Simulation summary

orthorhombic W3Nb [#63] was studied in DFT (PBEsol), where its calculated band gap equals 0.0 eV.
double perovskite Ba2ScTaO6 [#225] was studied in rev-vdW-DF2, where its calculated minimum direct band gap equals 3.125 eV. Measurements on it find a band gap of 4.66 eV (powder, diffuse reflectance).
rhombohedral Ag2PbGeCl6 [#146] was studied in HISS (remark: without LO-TO splitting), where its ω_max(Γ) equals 281 cm-1.
T′-La2PdO4 [I4/mmm] was studied in PBEsol+SOC, where its electronic density of states near the Fermi level (within about 0.2 eV) equals 0.459 states/eV per atom.
Within r2SCAN+D3(BJ), tetragonal Na2AlGaS4 [#82] is found to have a static dielectric constant κ of 8.
cubic Mn3Ge [#225] was studied in DFT-LDA, where its total magnetic moment per atom equals 1.9 μB/atom. As measured, Mn3Ge (D0_22, I4/mmm) has a saturation moment per atom of 0.23 μB (298 K, composition Mn3.4Ge).
Within r2SCAN meta-GGA, tetragonal La2Mn2O3Te2 [#139] (in the La2Mn2O3Se2 lattice) is found to have a lowest zone-centre optic mode frequency (negative when imaginary) of 80.20 cm-1.
rhombohedral BaCrF6 [#166] (+1% (0001) biaxial strain, out-of-plane dimension fixed) was studied in DFT (PBEsol), where its lowest zone-centre optic mode frequency (negative when imaginary) equals 33.42 cm-1.
TlAlPAs [Cm] was studied in MVS, where its directionally averaged hole effective mass (harmonic mean) equals 0.261 m_0.
trigonal Mo4STe7 [#156] (ε_[0001] = -3%, uniaxial) was studied in r2SCAN+rVV10, where its energy difference ΔE with respect to the unstrained lattice equals 3.598 meV/atom and its uniaxial normal stress (compression negative) equals -1.690 GPa.
Within r2SCAN meta-GGA, SrYScTe4 [P2/m] (+2.4% biaxial strain in the (001) plane) is found to have an energy difference ΔE with respect to the unstrained lattice of 8.663 meV/atom and an average in-plane stress (tensile positive) of 1.560 GPa.
Within PET-OMat-S (machine-learned potential), tetragonal LiIn2PS2 [#119] (remark: without LO-TO splitting) is found to have an ω_max(Γ) of 354 cm-1.
tetragonal Ti3HfCN3 [#123] was studied in r2SCAN meta-GGA, where its calculated band gap equals 0.0 eV.
Within GAM, hexagonal CaAuGe [#194] (remark: doubtful: it relaxed to a cell whose proportions differ from the given one's by over 8%) is found to have a formation energy of -0.3 eV/atom.
Within WC, orthorhombic ZnAlB4 [#71] is found to have an electronic density of states near the Fermi level (within about 0.2 eV) of 0.136 states/eV per atom.
Within PET-MAD-S 1.6 (machine-learned potential), cubic barium fluorogermanate [#225] (remark: without LO-TO splitting) is found to have an ω_max(Γ) of 648 cm-1.
tetragonal PtZn2Ga [#123] was studied in DFT (PBEsol), where its lowest zone-centre optic mode frequency (negative when imaginary) equals 88.51 cm-1.
Within r2SCAN meta-GGA, In3GaP2Sb2 [R3m] (+3.6% biaxial strain in the (0001) plane) is found to have a perpendicular strain ε⊥ along the (0001) normal of -1.806 %.
Within HSE06 hybrid DFT, CsCaBN2 [I-4m2] is found to have a mean atomic volume of 25 A^3/atom.
Within r2SCAN meta-GGA, scheelite strontium tungsten oxide [#88] is found to have a C44 of 34.85 GPa, a highest Gamma-point phonon wavenumber of the calculated cell of 929.9 cm-1, a ν_VRH of 0.293, a polycrystalline P-wave velocity of 4.394 km/s, an isotropic aggregate VS of 2.377 km/s and a θD from elastic constants of 322.0 K.
rhombohedral CdAlSbSe [#160] was studied in DFT (PBEsol), where its mean atomic volume equals 29 A^3/atom.
Within r2SCAN meta-GGA, tetragonal CoNiCu [#99] is found to have an electronic density of states near the Fermi level (within about 0.2 eV) of 0.850 states/eV per atom, a spin polarisation near the Fermi level of -66.38 % and a largest atomic spin magnetic moment of 1.961 μB.
Be4SeTe3 [P-4m2] was studied in DFT (PBEsol), where its long-wavelength refractive index n∞ averaged over polarisation directions equals 2.696.
Within DFT (PBEsol), cubic GaAl6BN8 [#216] is found to have a static dielectric constant κ of 10.
Within r2SCAN meta-GGA, orthorhombic TaNb2Co2Mo [#65] (in the TaNb2W2Mo lattice) is found to have an electronic density of states near the Fermi level (within about 0.2 eV) of 0.766 states/eV per atom, a spin polarisation near the Fermi level of -13.58 % and a largest atomic spin magnetic moment of 1.913 μB.
monoclinic Cu2HfTe3 [#11] was studied in DFT (PBEsol), where its Hill-averaged shear modulus GH equals 24.54 GPa, its Young's modulus E in the Hill approximation equals 60.69 GPa, its ν_VRH equals 0.237, its polycrystalline P-wave velocity equals 2.970 km/s, its isotropic aggregate VS equals 1.745 km/s and its θD from elastic constants equals 200.6 K.
Ti4WNi3 [P4/mmm] was studied in SevenNet-l3i5 (machine-learned potential) (remark: doubtful: it relaxed to a cell whose proportions differ from the given one's by over 8%), where its Hill-averaged shear modulus GH equals 25.86 GPa, its Young's modulus E in the Hill approximation equals 73.81 GPa, its C11 equals 192.5 GPa, its C12 equals 148.3 GPa, its C13 equals 162.9 GPa and its C33 equals 192.6 GPa.
Within TM, tetragonal Sr2Mg2SiGe [#99] is found to have an electronic density of states near the Fermi level (within about 0.2 eV) of 0.094 states/eV per atom.
Within HSE06 hybrid DFT, MnNi [P4/mmm] (on the lattice of MnCu) is found to have a calculated band gap of 0.0 eV. Experimentally, unstrained MnNi (L1_0, P4/mmm) has a band gap of 0 eV (a metal, no gap).
Within MS1, Na4In2PSb [Amm2] (on the lattice of Na4Ag2PSb) is found to have an electronic density of states near the Fermi level (within about 0.2 eV) of 0.485 states/eV per atom.
Within DFT (PBEsol), SrCu2Sn2 [C2/m] (+2% uniaxial strain along [001]) (remark: without LO-TO splitting) is found to have an ω_max(Γ) of 200 cm-1.
monoclinic Na2ZnSnSeTe3 [#8] was studied in DFT (PBEsol), where its formation energy equals -0.5 eV/atom.